First-principles data

vdW-DF3-opt1 gives the tungsten selenide WSe2 (#166) a calculated band gap of 0.00 eV. As measured, WSe2 (2H) has a band gap of 1.2 eV (indirect, bulk).
GW (G0W0 from PBE) predicts that rock-salt AgBr (Fm-3m) has a calculated band gap of 1.74 eV. As measured, it has a band gap of 2.6 eV (NaCl structure, 298 K).
r2SCAN0 predicts that InGaAs2 (P3m1) (1 + 1 superlattice) has a calculated band gap of 1.36 eV. Experimentally, Ga0.5In0.5As (alloy) has a band gap of 0.8 eV (polycrystal, 100 K, direct, n = 5e16 to 2.5e18 cm-3, photoconductivity).
RS-DDH predicts that CuCNSe (#160) has a calculated band gap of 3.64 eV.
SOGGA gives the Ta-V-Ir compound TaVIr2 (#123) (2/2 SL) a calculated band gap of 0.00 eV.
hybrid DFT (HSE06) predicts that Hf3Nb3Si2 (R32) (1 + 1 superlattice) has a calculated band gap of 0.00 eV.
M06-SX predicts that the titanium palladium silicide TiPdSi (#62) has a calculated band gap of 0.00 eV.
PBEsol+DMFT gives AgCuAuI2Br2 (#81) (2/2 SL) a calculated band gap of 0.00 eV.
WC predicts that Fe2TiSi (Fm-3m) has a calculated band gap of 0.37 eV. As measured, Fe2TiSi (full Heusler L2_1, Fm-3m) has a band gap of 0.4 eV (film, 300 K, optical absorption).
TASK predicts that the calcium magnesium lead phosphide CaMgPb2P4 (#82) (1/1 SL) has a calculated band gap of 1.32 eV.
hybrid DFT (HSE06) predicts that La2Ni2Sn2SiGe (#38) (1/1 SL) has a calculated band gap of 0.00 eV.
hybrid DFT (HSE06) gives MoAsP (#29) (2/2 SL) a calculated band gap of 0.00 eV.